DFT results

zinc-blende CdS, Ir_Cd defect, on 1 of 16 sublattice sites by HSE06 → calculated largest spacing between adjacent energy levels near the Fermi level 1.256 eV, calculated gap between the highest occupied and lowest unoccupied levels 1.256 eV, M_tot per cell 3 Bohr magnetons, largest local spin magnetic moment μ_spin 1.714 Bohr magnetons [experimental value: undoped CdS (sphalerite, F-43m): band gap = 2.42 eV (298 K)]
orthorhombic Al6P2As3Sb [Pmm2, No. 25], neutral V_Al defect (site 2 of 6), simulation box of 24 atoms by PBEsol (remark: doubtful: the moment doesn't fit the electron count, so bands are partly filled on this k-mesh) → calculated largest spacing between adjacent energy levels near the Fermi level 0.819 eV, calculated gap between the highest occupied and lowest unoccupied levels 0.000 eV
BaCaBiBr [R-3m], neutral Br-on-Bi antisite, 32-atom cell by HSE06 (remark: doubtful: the moment doesn't fit the electron count, so bands are partly filled on this k-mesh) → calculated largest spacing between adjacent energy levels near the Fermi level 1.631 eV, calculated gap between the highest occupied and lowest unoccupied levels 0.000 eV, M_tot per cell 1.75 Bohr magnetons, largest local spin magnetic moment μ_spin 0.069 Bohr magnetons
triclinic Fe3Al2Si3 [P-1, No. 2], Ge_Si defect (6-fold site), on 1 of 12 sublattice sites by HSE06 → calculated largest spacing between adjacent energy levels near the Fermi level 1.049 eV, calculated gap between the highest occupied and lowest unoccupied levels 1.049 eV [experimental value: undoped Fe3Al2Si3 (P-1): band gap = 0.18 eV (polycrystal, Arrhenius plot of resistivity)]
ordered PtS0.5Se1.5, Sb_Se defect (site 5 of 6) in a sheet, 16.7% Sb doping by HSE06 → calculated largest spacing between adjacent energy levels near the Fermi level 1.182 eV, calculated gap between the highest occupied and lowest unoccupied levels 0.000 eV
orthorhombic Ba4BiI5 [Immm, No. 71] by HSE06 → calculated largest spacing between adjacent energy levels near the Fermi level 1.887 eV, calculated gap between the highest occupied and lowest unoccupied levels 1.887 eV
KICl2 [R-3m], neutral I-on-Cl antisite, 28-atom cell by M05-2X → calculated largest spacing between adjacent energy levels near the Fermi level 5.960 eV, calculated gap between the highest occupied and lowest unoccupied levels 5.960 eV
Ta2SnO6 [C2/c], Pb substituting for Sn, 1 in 4 by HISS → calculated largest spacing between adjacent energy levels near the Fermi level 3.561 eV, calculated gap between the highest occupied and lowest unoccupied levels 3.561 eV